## h-BN-type MgO, uniaxially strained by +2.25% along [0001], zero transverse strain
PBE results
remark: without LO-TO splitting
highest Γ-point phonon frequency: 498 cm⁻¹
experiment: unstrained MgO (rocksalt, Fm-3m): highest zone-centre phonon 396 cm⁻¹ (single crystal, 300 K, infrared spectroscopic ellipsometry)

## V4PrRbP4 in P4/mmm, No. 123
PBE results
ΔEf: -0.8 eV/atom

## Ba2TiSnO6 in P4/mmm, +1% biaxial strain in the (001) plane, other dimensions held
LDA results
me*: 0.26 m_0

## Hf2BiKO6 in P4/mmm, No. 123
SevenNet-0 (machine-learned potential) results
bulk elastic modulus: 165 GPa

## CSi3O8 in C2/m
SCAN results
hole effective mass (harmonic mean over directions): 1.481 m_0

## Ga2Cr3V3 in Pmm2, No. 25, +1.12% shear deformation between [001] and [010]
PBE results
average nearest-neighbour interatomic distance: 2.375 Å
smallest first-neighbour distance of chromium: 2.237 Å
longest Cr–neighbour distance in the first coordination sphere: 2.896 Å

## ordered LiTa0.5Nb0.5O3 in R-3, No. 148, -1% isotropic strain within the (0001) plane
PBE results
hole effective mass (harmonic mean over directions): 1.825 m_0
strain energy Es: 1.963 meV/atom
⟨σ∥⟩ (tension positive): -2.506 GPa

## Co3Fe in P-6m2
EAM (force field) results
cell volume per atom: 11 Å³ per atom